First-principles data

compound & symmetry & system & theory & remark & result & observed \\
\hline
K4Ta3BiO12 & Im-3m & Ti substituting for Ta, 1 in 6 & r²SCAN & - & energy of substitution 2.6 eV & - \\
Fe$_5$Pt$_2$PdNi$_2$ & P4/mmm, tetragonal & - & PBEsol & - & average volume per atom 12 Å³/atom & - \\
Ga$_6$AlAs$_7$ & R3, rhombohedral & neutral point defect V$_{\mathrm{Ga}}$ (site 1 of 2), 42-atom simulation cell, with respect to the elemental phases & HSE06 & doubtful: it includes the strain energy of another functional's geometry & E$_f$ 4.4 eV & - \\
TiZnGa & P-6m2, hexagonal & - & PET-OMat-S (machine-learned potential) & without LO-TO splitting & maximum zone-center phonon frequency (no LO-TO splitting) 253 cm^-1 & - \\
VPd$_4$Ni$_3$Ge$_4$ & Amm2, orthorhombic & - & r²SCAN & - & average DOS within approximately ±0.4 eV of the Fermi level 0.444 states/eV per atom; spin polarisation of the electronic states near the Fermi level -8.30 %; largest local magnetic moment (spin contribution) 1.884 μB & - \\
LaIrGe$_2$Si(100) surface & I4mm, tetragonal & 6.6 Å thick & vdW-DF2 & doubtful & average DOS within approximately ±0.2 eV of the Fermi level 0.423 states/eV per atom & - \\
hexagonal ordered TaW₀.₅Mo₀.₅P₂ & #187 & - & r²SCAN & - & formation enthalpy -0.8 eV/atom & - \\
Cd$_8$ZrTi$_3$O$_{16}$ & P2, monoclinic & - & vdW-DF-cx & doubtful: it includes the strain energy of another functional's geometry & formation enthalpy -2.2 eV/atom & - \\
D022 MoNi$_3$(100) surface & - & 3.5 Å thick & r²SCAN & - & work function φ 4.9 eV & - \\
TiNbMo$_2$N$_4$(11-20) surface & P-6m2, hexagonal & 7.1 Å thick & HISS & - & calculated electronic band gap 0.0 eV & - \\
TaI3Br & C2/m & - & PBE0-1/3 & - & calculated electronic band gap 2.2 eV & - \\
La2Fe2CSi2 & C2/m & - & LDA & - & average DOS within approximately ±0.4 eV of the Fermi level 0.538 states/eV per atom & - \\
Bi12SnO20 & I23 & Se substituting for O (3-fold site), 1 in 20 & LDA & doubtful: it includes the strain energy of another functional's geometry & energy of substitution 2.6 eV & - \\
Ag$_3$In(0001) surface & P6$_3$/mmc, hexagonal & 9.5 Å thick & PBEsol & - & surface energy σ 0.9 J/m² & - \\
MnCu$_3$Al$_6$ & P3m1, trigonal & - & MACE-MPA-0 (machine-learned potential) & - & G$_{Hill}$ 58.40 GPa; Hill Young's modulus E$_H$ 147.6 GPa; elastic stiffness coefficient c$_{11}$ 175.0 GPa; elastic stiffness coefficient c$_{12}$ 74.05 GPa; elastic stiffness coefficient c$_{13}$ 53.30 GPa; elastic stiffness coefficient c$_{33}$ 226.7 GPa & - \\
LiReO$_3$(11-20) surface & R3c, rhombohedral & 10.1 Å thick & HSE06 & - & average DOS within approximately ±0.2 eV of the Fermi level 0.271 states/eV per atom & - \\
alpha-BiFeO$_3$ & - & point defect P$_{\mathrm{Fe}}$, 1 out of 6 & HSE06 & - & calculated energy separation between the highest filled and lowest empty states 2.049 eV; total spin magnetic moment of the cell 3 μB; largest local magnetic moment (spin contribution) 4.072 μB & - \\
SrYSe2F & P4/nmm & (100) surface, 6.1 Å film & HISS & - & calculated electronic band gap 0.5 eV & - \\
TiPt$_8$ & I4/mmm, tetragonal & - & r²SCAN & - & a 8.350 Å; c 3.912 Å; crystal density 19.59 g/cc; ⟨d$_{NN}$⟩ 2.726 Å; smallest interatomic separation 2.703 Å & a = 8.312, c = 3.897 Å (diffraction) \\
Ca$_2$Rh$_4$InSb$_3$ & P-4m2, tetragonal & neutral point defect V$_{\mathrm{Sb}}$ (4-fold site), 30-atom simulation cell, with respect to the elemental phases & PBEsol & - & E$_f$ 2.6 eV & - \\
BaZnGa & Pnma, orthorhombic & - & HSE06 & - & average DOS within approximately ±0.4 eV of the Fermi level 0.581 states/eV per atom & - \\
RbCrI$_3$ & P-1, triclinic & - & HSE06 & doubtful: the result may have an error that comes from the set-up or the analysis & calculated max. energy gap near E$_F$ 1.089 eV & - \\
Sc$_5$Se$_8$ & C2/m, monoclinic & - & PBEsol & - & average DOS within approximately ±0.4 eV of the Fermi level 0.316 states/eV per atom & - \\
Ti2RuAl3 & P63/mmc & (10-10) surface, 8.8 Å film & vdW-DF3-opt2 & doubtful: it includes the strain energy of another functional's geometry & surface energy σ 1.7 J/m² & - \\